Computed values

1. Ag23InBAs7S32 [Cm]: r2SCANh mean atomic volume 22 A^3/atom
2. Cu$_{5}$Be$_{10}$Co$_{3}$Ga$_{2}$O$_{10}$ [P3m1]: DFT (r2SCAN) mean atomic volume 9 A^3/atom
3. Zr$_{3}$Se [P4$_{2}$/n]: DFT (r2SCAN) mean atomic volume 21 A^3/atom
4. TaReO6 [P4/n]: r2SCAN+rVV10 mean atomic volume 13 A^3/atom
5. Rh$_{4}$Pd$_{2}$Be$_{5}$ [Cmmm]: DFT (r2SCAN) mean atomic volume 11 A^3/atom
6. Ca$_{3}$SnO [P6$_{3}$/mmc]: hybrid DFT (HSE06) mean atomic volume 23 A^3/atom; vs observed: Ca3SnO (Pm-3m): volume 22.59 Å³/atom (diffraction)
7. Ti$_{3}$H [R3m]: DFT (r2SCAN) mean atomic volume 14 A^3/atom
8. Zr$_{2}$Si$_{2}$SbTe [P2$_{1}$/m]: DFT (r2SCAN) mean atomic volume 21 A^3/atom